Computed values

- Co5 Rh1 Sc6 (space group Cmmm): r2SCAN formation energy -0.4 eV per atom
- Ni2Pd6Zn (space group Fmmm): r2SCAN formation energy -0.2 eV per atom
- Br6 Pu2 Y1 (space group C2/m): r2SCAN+rVV10 formation energy -1.8 eV per atom
- Ni1 Zn2 Zr6 (space group P-62m): r2SCAN formation energy -0.2 eV per atom
- Au1 In1 Ti1 (space group F-43m): r2SCAN formation energy -0.4 eV per atom
- Ba1 Cl8 Mn1 Na2 (space group P2/m): r2SCAN+U+rVV10 formation energy -1.8 eV per atom
- Ba1 S1 Se2 (space group P-421m): r2SCAN+rVV10 formation energy -1.2 eV per atom
- Ga1 In1 Sr1 Zn2 (space group I4mm): r2SCAN formation energy -0.4 eV per atom
- F6 Fe1 Ni1 Zn1 (space group P42nm): r2SCAN+U formation energy -2.5 eV per atom
- Ni2 Se1 Te3 (space group C2/m): r2SCAN+rVV10 formation energy -0.3 eV per atom
- Co1 Ni1 S4 V1 (space group Imma): r2SCAN formation energy -0.7 eV per atom
- Ba1 Bi1 Pt1 (space group P63/mmc): r2SCAN+rVV10 formation energy -0.9 eV per atom
- Sc5Ga2Sn (space group I4/mcm): r2SCAN formation energy -0.7 eV per atom
- Ti4In2ON (space group P-3m1): r2SCAN formation energy -1.3 eV per atom
- Br12 Cs4 Mn3 Sn1 (space group Im-3m): r2SCAN+U+rVV10 formation energy -1.5 eV per atom
- N1 Pt1 Zr2 (space group Cmcm): r2SCAN formation energy -1.5 eV per atom
- K2 Pd1 Po2 (space group Immm): r2SCAN+rVV10 formation energy -0.8 eV per atom
- Au3 Hf3 Ni2 (space group P-62m): r2SCAN formation energy -0.6 eV per atom
- Ti3SnB (space group P63/mmc): r2SCAN formation energy -0.6 eV per atom
- C9H11N3O2 (space group Cc): r2SCAN+rVV10 formation energy -0.1 eV per atom
- cubic potassium niobium oxide: r2SCAN formation energy -2.8 eV per atom [experiment: KNbO3 (orthorhombic perovskite, Amm2): formation enthalpy = -1336 kJ/mol (powder, 298 K, oxide melt solution calorimetry with thermochemical cycle)]
- K3InNp2O9 (space group P-3m1): r2SCAN+U formation energy -2.6 eV per atom
- C13H11N3O5 (space group P21): r2SCAN+rVV10 formation energy -0.2 eV per atom
- Mn1 Pr1 Si1 (space group P4/nmm): r2SCAN formation energy -0.6 eV per atom
- Np5 O18 Sr5 (space group P-1): r2SCAN+U formation energy -3.4 eV per atom
- As2 Cd2 La1 O2 Pu1 (space group P4mm): r2SCAN formation energy -1.9 eV per atom
- Cl6 Cu1 Os1 Tl1 (space group C2): r2SCAN+rVV10 formation energy -0.8 eV per atom
- Ba4 C3 Cs3 F5 O9 (space group P63mc): r2SCAN formation energy -2.8 eV per atom
- CsDySnBr6 (space group P312): r2SCAN+rVV10 formation energy -1.7 eV per atom
- In4 La5 Sc4 (space group I4/m): r2SCAN formation energy -0.4 eV per atom
- Co1 H5 Rb2 (space group P4/mmm): r2SCAN formation energy -0.2 eV per atom
- Ag6 Ga3 Sr2 (space group R-3c): r2SCAN formation energy -0.3 eV per atom